Task: estimate the DFT (PBE) result for monoclinic ordered In0.2Ga0.4Al0.4Sb in #8.
Answer: average volume per atom 31.3 A^3/atom

Task: estimate the PBE+U result for hexagonal GdFe6Sn6 in #191.
Answer: average volume per atom 17.7 A^3/atom

Task: estimate the SevenNet-0 (machine-learned potential) result for trirutile-type MgTa2O6.
Answer: average volume per atom 11.7 A^3/atom
Measurements on MgTa2O6 (P42/mnm) find a volume of 11.38 Å³/atom (diffraction).

Q: What does DFT (PBE) give for rhombohedral CuAl5 in #167?
A: The average volume per atom is 15.8 A^3/atom.

Q: What does SevenNet-l3i5 (machine-learned potential) give for tetragonal ordered Mg0.75Zn0.25O in #123?
A: The average volume per atom is 9.8 A^3/atom.

Q: What does DFT (PBEsol) give for MnNiH4 in P4/mmm?
A: The average volume per atom is 5.6 A^3/atom.

Task: estimate the DFT (LDA) result for tetragonal ZnScGaC2 in #115.
Answer: average volume per atom 13.2 A^3/atom

Task: estimate the DFT (PBE) result for GaAlBi2 in R3m.
Answer: average volume per atom 33.4 A^3/atom

Q: What does DFT (r2SCAN) give for trigonal ordered W0.375Mo0.625N in #164 (-3% strain applied along the [1-100] axis)?
A: The average volume per atom is 9.9 A^3/atom.

Task: estimate the SevenNet-l3i5 (machine-learned potential) result for monoclinic SnSiGe in #8 ((100) biaxial strain, ε = -0.8%).
Answer: average volume per atom 25.7 A^3/atom

Q: What does rev-vdW-DF2 give for trigonal TaMoS2Se2 in #156?
A: The average volume per atom is 19.9 A^3/atom.

Task: estimate the DFT (r2SCAN) result for Na3As-type Na3Sb (1.5 GPa).
Answer: average volume per atom 27.3 A^3/atom
In experiments on Na3Sb (P63/mmc) at ambient pressure, the volume is 29.48 Å³/atom (diffraction).

Task: estimate the DFT (PBE) result for Heusler LiAg2In (+1% strain applied along the [111] axis).
Answer: average volume per atom 18.5 A^3/atom
Experimentally, unstrained LiAg2In (Fm-3m) has a volume of 17.72 Å³/atom (diffraction).

Q: What does DFT (PBE) give for rhombohedral ordered In0.2Ga0.8P0.6As0.4 in #160 (+1% strain applied along the [0001] axis)?
A: The average volume per atom is 23.2 A^3/atom.

Task: estimate the DFT (PBE) result for orthorhombic NbNiAl in #38.
Answer: average volume per atom 14.3 A^3/atom

Task: estimate the GFN1-xTB (tight binding) result for Pt2SSe3 in C2/m.
Answer: average volume per atom 18.7 A^3/atom

Task: estimate the DFT (r2SCAN) result for beta-Sn-type InSb ((001) biaxial strain, ε = +1.6%).
Answer: average volume per atom 28.2 A^3/atom
As measured, unstrained InSb (F-43m) has a volume of 34.12 Å³/atom (diffraction).

Q: What does MACE-MPA-0 (machine-learned potential) give for corundum-type Mg4Ta2O9 ((11-20) biaxial strain, ε = -1.2%)?
A: The average volume per atom is 11.0 A^3/atom.
When unstrained Mg4Ta2O9 (P-3c1) is measured, the volume is 10.82 Å³/atom (diffraction).

Task: estimate the DFT (PBEsol) result for monoclinic ordered Sn1.5Ge1.5N4 in #6.
Answer: average volume per atom 14.2 A^3/atom

Task: estimate the DFT (LDA) result for rhombohedral Ge2InSbTe5 in #160.
Answer: average volume per atom 28.6 A^3/atom

Task: estimate the MACE-MPA-0 (machine-learned potential) result for orthorhombic Ti4Cr4CN7 in #38.
Answer: average volume per atom 8.9 A^3/atom

Task: estimate the PET-OMat-S (machine-learned potential) result for monoclinic Mn3PdCu2Al6 in #10 (4.5 GPa).
Answer: average volume per atom 13.0 A^3/atom

Task: estimate the DFT (LDA) result for hcp Zr (2 GPa).
Answer: average volume per atom 21.4 A^3/atom
When Zr (P63/mmc) at ambient pressure is measured, the volume is 23.28 Å³/atom (diffraction).

Task: estimate the DFT (r2SCAN) result for rhombohedral Ti2Nb3C2N3 in #160 (6 GPa).
Answer: average volume per atom 10.3 A^3/atom

Task: estimate the GFN1-xTB (tight binding) result for WMoSSe3 in P3m1 (remark: doubtful: it relaxed to a cell whose proportions differ from the given one's by over 8%).
Answer: average volume per atom 18.7 A^3/atom

Q: What does DFT (r2SCAN) give for trigonal ordered Ta1.5Nb1.5C2 in #156?
A: The average volume per atom is 13.3 A^3/atom.

Q: What does DFT (PBE) give for monoclinic Y4AlN5 in #12?
A: The average volume per atom is 13.6 A^3/atom.

Q: What does DFT (PBEsol) give for TiSi3O8 in R-3m (R3m order with 12% unlike pairs)?
A: The average volume per atom is 18.6 A^3/atom.

Task: estimate the r2SCAN+D3(BJ) result for rhombohedral LiSbS2 in #166.
Answer: average volume per atom 19.8 A^3/atom

Task: estimate the SevenNet-l3i5 (machine-learned potential) result for Pt4PbBi2Sb in Pmm2 (+1.5% biaxial strain in the (001) plane).
Answer: average volume per atom 23.2 A^3/atom

Q: What does DFT (PBEsol) give for rhombohedral YAlO3 in #167?
A: The average volume per atom is 10.1 A^3/atom.
As measured, YAlO3 (P63/mmc) has a volume of 12.34 Å³/atom (diffraction).

Q: What does DFT (PBEsol) give for LaPt2Si in R-3m (+2% uniaxial strain along [11-20])?
A: The average volume per atom is 20.0 A^3/atom.